Computed values

compound, symmetry, system, method, remark, result, experiment
chromium nickel telluride (CrNiTe2), P-3m1, -, GGA-PBEsol, -, density of states N(E) averaged over approximately E_F ± 0.2 eV 0.720 states/eV per atom; average Fermi velocity 3.744 10⁵ m/s; spin polarization ratio near the Fermi energy 29.04 %; max. atomic spin moment m_s 3.042 μ_B, -
scandium indium nitride (Sc4In3N7), P-1, "O_N (next to 3 In and 3 Sc), 1 out of 14", SevenNet-l3i5 (machine-learned potential), -, substitutional energy -2.65 eV, -
B20 nickel monosilicide, -, "(001)-oriented surface, slab thickness = 8.9 Å", GGA-PBEsol, -, work function Φ 4.80 eV, NiSi (Pnma): work function = 4.84 eV (approximate value)
K2Li2HfTiN4, I-42m, -, GGA-PBEsol, -, K_0 66 GPa, -
ScZn2Te3H, P-6m2, -, GGA-PBEsol, -, volume per atom 19.9 A^3/atom, -
gallium selenide, P-6m2, "isolated sheet, layer count 2", PBEsol+D3(BJ), -, IP 5.25 eV, GaSe (P-6m2): ionisation energy = 5.4 eV (ultraviolet photoemission in ultrahigh vacuum)
ZnSiCS, R3m, "(11-20)-oriented surface, slab thickness = 6.6 Å", PET-OMat-S (machine-learned potential), -, γ_surf 0.76 J/m^2, -
monoclinic HfO2, P21/c, "(001) surface, 5.2 Å film", LDA, -, EA 3.20 eV, HfO2 (phase not stated): electron affinity = 2.7 eV
HgCd2ZnO4, P3m1, "(11-20) surface, 3.5 Å film", vdW-DF2, doubtful: it includes the strain energy of another functional's geometry, γ_surf 0.66 J/m^2, -
LaBiAl2O6, I-42m, "(100) surface, 10.7 Å film", LDA, -, EA 4.07 eV, -
titanium dioxide, -, "thin film exposing the (100) face, thickness: approx. 9 Å", HSEsol, -, EA 4.89 eV, -
tungsten titanium carbide (WTiC2), R-3m, -, GGA-PBE, -, ΔH_f -0.48 eV atom⁻¹, -